Formula & Space group & Case & observed & Method & Remark & Result \\
\hline
InAlPAs & Pm & - & - & LDA & - & theoretical band gap 1.01 eV \\
WFe$_2$Al & Fm$\bar{3}$m & - & - & LDA & - & density of states within about 0.4 eV of the Fermi level 0.797 states/eV per atom; spin polarisation near the Fermi level 44.96 %; largest spin moment on one atom 0.431 μB \\
ordered Cd$_{0.75}$Hg$_{0.25}$Se$_{0.5}$Te$_{0.5}$ & P3m1 & - & - & PET-MAD-S 1.6 (machine-learned potential) & - & bulk modulus 42 GPa \\
Pb$_2$FeSe$_2$Te & P3m1 & - & - & PBE & - & density of states within about 0.4 eV of the Fermi level 0.699 states/eV per atom; spin polarisation near the Fermi level -53.52 %; largest spin moment on one atom 3.035 μB \\
ordered LaBr$_{1.5}$Cl$_{1.5}$ & P$\bar{6}$ & 1/1 SL & - & PBEsol & - & volume 27.8 Å³/atom \\
ordered In$_{0.5}$Al$_{0.5}$As$_{0.25}$P$_{0.5}$Sb$_{0.25}$ & Pm & - & - & PET-MAD-S 1.6 (machine-learned potential) & - & formation energy -0.39 eV/atom \\
FeCoNi & P3m1 & - & Fe0.3333Co0.3333Ni0.3333 (alloy, Fm-3m): saturation moment per atom 1.7 μB (5 K, SQUID magnetometry) & PW91 & - & magnetic moment 1.54 μB/atom \\
Sb$_2$SeTe$_2$ & - & freestanding sheet, bilayer, parallel stacking, Te over Te & - & PBEsol+D3(BJ) & doubtful & ionization potential 5.16 eV \\
Cs$_2$CdPbBr$_6$ & Fm$\bar{3}$m & - & - & PET-OMAD-S (machine-learned potential) & - & formation energy -1.38 eV/atom \\
MoSe2 & - & sheet, two layers, turned 180°, Se over Se & - & LDA & - & ionization potential 5.57 eV \\
ordered In$_{0.5}$Ga$_{0.5}$Te & - & freestanding sheet, bilayer, 180° twist, Te on top of Te & - & SCAN & doubtful & electron affinity 4.17 eV \\
Mn$_3$Fe$_3$Ge$_2$ & P$\bar{6}$m2 & - & - & LDA & - & magnetic moment 1.18 μB/atom \\
NiCu & P$\bar{3}$m1 & - & - & PBEsol & - & density of states within about 0.4 eV of the Fermi level 1.018 states/eV per atom; spin polarisation near the Fermi level -52.21 %; largest spin moment on one atom 0.523 μB \\
CrNi$_3$ & Pmmn & - & - & AM05 & not the ground state; doubtful & volume 10.3 Å³/atom \\
InSn & P4/mmm & 3/3 SL & - & PBE & - & density of states within about 0.4 eV of the Fermi level 0.558 states/eV per atom; Drude plasma energy (mean over directions) 8.491 eV; Drude plasma energy (in the basal plane) 8.713 eV; Drude plasma energy (along c) 8.028 eV; resistivity times mean free path, ρλ (mean over directions) 8.461 10⁻¹⁶ Ω m²; resistivity times mean free path, ρλ (in the basal plane) 7.808 10⁻¹⁶ Ω m² \\
BiSbS$_3$ & - & freestanding sheet & - & r²SCAN+D3(BJ) & doubtful: it includes the strain energy of another functional's geometry & formation energy -0.34 eV/atom \\
TaS2 & - & sheet & - & PBEsol & - & density of states within about 0.2 eV of the Fermi level 0.741 states/eV per atom \\
Pb$_2$CSi & R3m & - & - & PET-MAD-S 1.6 (machine-learned potential) & - & volume 24.5 Å³/atom \\
NbS$_2$ (niobium disulphide) & - & freestanding sheet & - & MACE-MPA-0 (machine-learned potential) & doubtful: it includes the strain energy of another functional's geometry & formation energy -1.02 eV/atom \\
A-type Lu2O3 & P-3m1 & - & Lu2O3 (Ia-3): formation enthalpy -449.8 kcal/mol (298 K) & MACE-MPA-0 (machine-learned potential) & - & formation energy -3.77 eV/atom \\
AlCNi3 & Pm-3m & - & - & PBEsol & - & formation energy -0.24 eV/atom \\
InNb$_3$ & Pm$\bar{3}$n & - & - & WC & doubtful: the average over energy may be far from the value at the Fermi level itself, and can even change the other way & density of states within about 0.4 eV of the Fermi level 1.323 states/eV per atom \\
TiPdPtNiSi$_4$ & Pm & 1/1 SL & - & rSCAN & doubtful: the average over energy may be far from the value at the Fermi level itself, and can even change the other way & density of states within about 0.4 eV of the Fermi level 0.469 states/eV per atom \\
ordered PbSnSe$_{0.5}$S$_{0.5}$Te & P4/mmm & 1/1 SL & - & PET-MAD-S 1.6 (machine-learned potential) & - & bulk modulus 45 GPa \\